[r2SCAN+D3(BJ)] GeF4 in C2/c, #15: volume = 13.5 Å³/atom; vs experimental value: GeF4 (I-43m): volume 16.50 Å³/atom (diffraction)
[DFT (PBEsol)] Zr3CuP in Cmcm, #63: volume = 19.0 Å³/atom
[r2SCAN meta-GGA] Rb2CuCl3 in I4/mmm, #139: hole mass (harmonic mean over directions) = 2.633 m_e
[AM05] Nb3Au2 in I4/mmm, #139, -1.5% uniaxial deformation along [001]: density of states within about 0.2 eV of the Fermi level = 0.670 states/eV per atom